{"formula": "GeAsSe", "sg": "Pnna, no. 52", "xc": "PBEsol+D3(BJ)", "calculated electronic band gap [eV]": 1.2}
{"formula": "(11-20)-oriented Ga2AlAs3 surface", "sg": "P3m1, no. 156", "case": "4.0 Å thick film", "xc": "GGA-PBEsol", "calculated electronic band gap [eV]": 1.6}
{"formula": "r-boron nitride", "case": "freestanding sheet, 5-layer-thick film", "xc": "LDA", "calculated electronic band gap [eV]": 3.7, "experiment": "BN (R3m): optical gap 6.15 eV (film, 1 layer, 4 K, deep-UV reflectance contrast)"}
{"formula": "(11-20)-oriented PbSnSTe surface", "sg": "R3m, no. 160", "case": "6.6 Å thick film", "xc": "PBE0@PBE", "calculated electronic band gap [eV]": 1.4}
{"formula": "LaYGeI2", "sg": "R3m, no. 160", "case": "freestanding sheet, 2-layer-thick film", "xc": "PBE+D3(BJ)", "remark": "doubtful: the gap is so narrow that the bands may be crossed or inverted", "calculated electronic band gap [eV]": 0.1}
{"formula": "alpha-tin monoxide", "sg": "P4/nmm, no. 129", "case": "freestanding sheet, 2-layer-thick film", "xc": "PBE+D3(BJ)", "calculated electronic band gap [eV]": 1.0, "experiment": "SnO (P4/nmm): optical gap 4.2 eV (nanostructure, 1 layer, electron energy-loss onset)"}
{"formula": "ScInGa2Al2N6", "sg": "Cm, no. 8", "xc": "PBEsol0", "calculated electronic band gap [eV]": 3.9}
{"formula": "CoPtSi2", "sg": "Pmn21", "xc": "r²SCAN", "calculated electronic band gap [eV]": 0.0}
{"formula": "RbKSe3", "sg": "Cm", "xc": "HSEsol", "calculated electronic band gap [eV]": 1.4}
{"formula": "orthorhombic MgSiN2", "sg": "Pna21", "case": "(010) surface, 13.0 Å film", "xc": "HSE06@PBE", "calculated electronic band gap [eV]": 4.2, "experiment": "bulk MgSiN2 (Pna21): band gap 5.6 eV (X-ray emission and absorption)"}
{"formula": "ScAlN2", "case": "(11-20) film, about 9 Å thick ({110} on the underlying cubic axes), with In for the outermost Al", "xc": "HSE", "calculated electronic band gap [eV]": 1.4}
{"formula": "(1 0 0)-oriented Pb2Si3C5 surface", "sg": "C2, no. 5", "case": "3.7 Å thick film", "xc": "HSE06@PBE", "calculated electronic band gap [eV]": 1.0}
{"formula": "indium monosulfide", "sg": "P63/mmc, no. 194", "case": "freestanding sheet, 4-layer-thick film", "xc": "r2SCAN+D3(BJ)", "calculated electronic band gap [eV]": 1.5, "experiment": "bulk InS (orthorhombic, Pnnm): band gap 2.11 eV (single crystal, 10 K, optical absorption)"}
{"formula": "α-sodium metavanadate", "xc": "SCAN", "calculated electronic band gap [eV]": 3.5, "experiment": "band gap 3.1 eV (powder, 295 K, diffuse reflectance)"}
{"formula": "(1 0 1)-oriented Ba3In2O6 surface", "sg": "I4/mmm, no. 139", "case": "8.2 Å thick film", "xc": "GGA-PBEsol", "calculated electronic band gap [eV]": 1.2, "experiment": "bulk Ba3In2O6 (tetragonal, I4/mmm): band gap 2.8 eV (powder)"}
{"formula": "GaAlO3", "sg": "R32, no. 155", "xc": "PBE0@PBE", "calculated electronic band gap [eV]": 6.7, "experiment": "GaAlO3 (alloy, R-3c): band gap 6.45 eV (film, XPS energy-loss onset)"}
{"formula": "(1 1 0)-oriented hafnium silicate surface", "sg": "F-43m, no. 216", "case": "5.8 Å thick film", "xc": "PBE0@PBE", "calculated electronic band gap [eV]": 3.5, "experiment": "bulk HfSiO4 (amorphous): band gap 6.0 eV"}
{"formula": "Ta2WMo2", "sg": "C2/m, no. 12", "xc": "GGA-PBE", "calculated electronic band gap [eV]": 0.0}
{"formula": "InCo", "sg": "Pm-3m, no. 221", "xc": "vdW-DF-cx", "calculated electronic band gap [eV]": 0.0}
{"formula": "AgPS3", "sg": "C2/m", "xc": "r²SCAN", "calculated electronic band gap [eV]": 1.6}
{"formula": "Ti", "case": "(10-10) film, about 11 Å thick", "xc": "GGA-PBEsol", "calculated electronic band gap [eV]": 0.0}
{"formula": "BaSe2", "sg": "C2/c", "case": "(010) surface, 7.2 Å film", "xc": "HSE06@PBE", "calculated electronic band gap [eV]": 1.6}
{"formula": "Tl3AsSeS2", "sg": "Cm, no. 8", "xc": "PBE0", "calculated electronic band gap [eV]": 2.1}
{"formula": "cubic perovskite potassium niobate", "xc": "HSE06@PBE", "remark": "doubtful: the result may have an error that comes from the set-up or the analysis", "calculated electronic band gap [eV]": 3.4}
{"formula": "WGeSi", "case": "film with its surfaces parallel to the (001) planes, ~12 Å thick ({101} of the parent tetragonal lattice), outermost Ge replaced by Ti", "xc": "LDA", "calculated electronic band gap [eV]": 0.0}
{"formula": "(11-20)-oriented CdHg2Se3 surface", "sg": "P3m1, no. 156", "case": "4.3 Å thick film", "xc": "HSE", "calculated electronic band gap [eV]": 2.2}
{"formula": "(1 1 0)-oriented bcc molybdenum surface", "case": "11.1 Å thick film", "xc": "LDA", "calculated electronic band gap [eV]": 0.0, "experiment": "bulk Mo (Im-3m): band gap 0 eV (a metal, no gap)"}
{"formula": "(11-20)-oriented InAlN2 surface", "sg": "R3m, no. 160", "case": "9.9 Å thick film", "xc": "HSE06@PBE", "calculated electronic band gap [eV]": 1.9, "experiment": "Al0.5In0.5N (alloy, wurtzite, P63mc): optical gap 2.56 eV (film, sputtered on sapphire, degenerate n-type 10^20-10^21 cm-3, Burstein-Moss shifted)"}
{"formula": "1T'-tantalum ditelluride", "xc": "r2SCAN+D3(BJ)", "calculated electronic band gap [eV]": 0.0, "experiment": "band gap 0 eV (metallic, no gap)"}
{"formula": "SnPbO2", "sg": "P4/nmm, no. 129", "case": "freestanding sheet, 4-layer-thick film", "xc": "HSE06@PBE", "calculated electronic band gap [eV]": 1.4}
{"formula": "AgGaSSe", "sg": "Cc", "case": "(010) surface, 8.2 Å film", "xc": "GGA-PBEsol", "calculated electronic band gap [eV]": 1.5, "experiment": "AgGaSSe (alloy, I-42d): band gap 2.33 eV (nanostructure, UV-vis absorption edge extrapolation)"}
{"formula": "(1 0 0)-oriented In5As3Sb2 surface", "sg": "Imm2, no. 44", "case": "4.5 Å thick film", "xc": "LDA", "calculated electronic band gap [eV]": 1.3, "experiment": "InAs0.6Sb0.4 (random alloy without CuPt ordering, F-43m): band gap 0.12 eV (film, 13 K, photoluminescence)"}